We ran GGA-PBEsol on tetragonal Hf5Fe4Ge (P4/mmm) and found that its lowest optical phonon frequency at Γ (imaginary shown as negative) is 18.49 cm⁻¹.

When tetragonal Ca2LaInSi (I4mm) ((001) plane strained biaxially by -1.5%, remaining dimensions unchanged) is calculated with HSE, the DOS near E_F (about ±0.2 eV) is 0.698 states/eV per atom.

When orthorhombic Ta3NbW2Ag2 (Pmm2) is calculated with AM05, the DOS near E_F (about ±0.2 eV) is 0.840 states/eV per atom.

When Sc4GeTe3 (Pm-3m) (Immm order with 50% unlike pairs) is calculated with MACE-MPA-0 (machine-learned potential), the bulk modulus B is 62 GPa.

When tetragonal Zr5TaSi4 (P4/m) (+2.4% (001) biaxial strain) is calculated with BEEF-vdW, the DOS near E_F (about ±0.2 eV) is 0.656 states/eV per atom.

We ran BLYP on monoclinic La5Si2O12 (C2/m) and found that its calculated energy band gap is 0.00 eV.

We ran OFR2 on orthorhombic La4Ir3Cu (Pmm2) and found that its DOS near E_F (about ±0.2 eV) is 0.591 states/eV per atom.

When rhombohedral Y2Ga2Se (R-3m) (+3% (0001) biaxial strain) is calculated with LDA, the volume per atom is 21.7 Å³/atom.

When orthorhombic Lu3NbO7 (Pnma) is calculated with LDA, the hole effective mass m_h* harmonically averaged over directions is 1.788 m_0.

We ran r²SCAN+rVV10 on trigonal CoCu (P-3m1) (P = 10 GPa) and found that its DOS near E_F (about ±0.2 eV) is 0.575 states/eV per atom, its electron spin polarization in an energy window around E_F is -54.34 % and its maximum site-projected spin moment is 1.828 Bohr magnetons.

When ThSi2-type YSi2 (I4_1/amd) (+3.6% (001) biaxial strain) is calculated with LDA, the volume per atom is 18.6 Å³/atom. Experiment gives unstrained YSi2 (P6/mmm) a volume of 17.71 Å³/atom (diffraction).

When orthorhombic RbPbBr3 (Pnma) is calculated with GGA-PBEsol, the volume per atom is 34.7 Å³/atom.

We ran SevenNet-l3i5 (machine-learned potential) on rhombohedral KPrS2 (R-3m) (+0.8% (0001) biaxial strain) and found that its volume per atom is 29.0 Å³/atom. In experiments on unstrained KPrS2 (R-3m), the volume is 27.77 Å³/atom (302 K, diffraction).

When Pb2Lu2ZnW2O12 (R-3) is calculated with MACE-MPA-0+D3(BJ) (machine-learned potential) (remark: without LO-TO splitting), the highest-frequency Γ mode without LO–TO splitting is 792 cm⁻¹.

We ran GGA-PBEsol on a 2D sheet of ZnBr2 and found that its calculated min. direct gap is 3.679 eV.

We ran TASK on tetragonal MgPb2ZnSe4 (I-4) and found that its hole effective mass m_h* harmonically averaged over directions is 0.723 m_0.

We ran SCAN+rVV10 on trigonal ZrTaSTe3 (P3m1) (+1.5% (0001) biaxial strain) and found that its DOS near E_F (about ±0.2 eV) is 0.622 states/eV per atom, its E_strained − E_unstrained is 2.983 meV/atom and its ⟨σ_∥⟩ (tension positive) is 1.341 GPa.

We ran GGA-PBEsol on Co2NiCu3Sn2 (Pm) (+1% uniaxial strain along [001]) and found that its DOS near E_F (about ±0.2 eV) is 0.761 states/eV per atom, its electron spin polarization in an energy window around E_F is -38.31 %, its maximum site-projected spin moment is 1.034 Bohr magnetons, its E_strained − E_unstrained is 0.550 meV/atom and its stress along the uniaxial loading direction (positive for tension) is 1.368 GPa.

When Pd7GeSi6 (P4/mmm) is calculated with MACE-MPA-0 (machine-learned potential) (remark: without LO-TO splitting), the highest-frequency Γ mode without LO–TO splitting is 251 cm⁻¹.

When tetragonal K2TeI6 (I4/m) (at the lattice parameters of K2TeAt6) is calculated with LDA, the average electron effective mass is 0.64 m_0.

When W2MoGe2Si4 (Fmm2) (+3% shear strain between [001] and [100]) is calculated with BLYP, the DOS near E_F (about ±0.2 eV) is 0.137 states/eV per atom.

We ran r²SCAN on monoclinic Tl4SSe (C2/m) (-1.6% (010) biaxial strain) and found that its DOS near E_F (about ±0.2 eV) is 0.062 states/eV per atom.

When cubic MgCdGe (F-43m) is calculated with GGA-PBEsol (remark: without LO-TO splitting), the highest-frequency Γ mode without LO–TO splitting is 207 cm⁻¹.

We ran GGA-PBEsol on CrNb2CN2 (I4/mmm) and found that its volume per atom is 10.2 Å³/atom.